{"formula": "hafnium vanadium oxide (HfV3O8)", "sg": "Pm", "xc": "PBE", "volume [Å³/atom]": 16.9}
{"formula": "barium aluminum titanium oxide (BaAl2TiO6)", "sg": "P4/mmm", "xc": "PBEsol", "volume [Å³/atom]": 10.3}
{"formula": "tantalum tungsten sulfide (TaWS4)", "sg": "P-6m2", "xc": "rev-vdW-DF2", "volume [Å³/atom]": 18.7}
{"formula": "intermetallic AlAg", "sg": "Pm-3m", "xc": "r2SCAN", "volume [Å³/atom]": 16.3, "observed": "AlAg (R-3m): volume 17.18 Å³/atom (diffraction)"}
{"formula": "Be3Pb3S2Se4", "sg": "P4mm", "xc": "r2SCAN", "volume [Å³/atom]": 23.5}
{"formula": "indium arsenate", "sg": "P3_121", "xc": "CHGNet 0.3.0+D3(BJ) (machine-learned potential)", "volume [Å³/atom]": 13.8}
{"formula": "Mn2Ti Laves phase", "xc": "SevenNet-l3i5 (machine-learned potential)", "volume [Å³/atom]": 12.7, "observed": "volume 13.38 Å³/atom (diffraction)"}
{"formula": "zirconium tantalum carbide (ZrTaC2)", "sg": "R-3m", "xc": "r2SCAN", "volume [Å³/atom]": 12.0}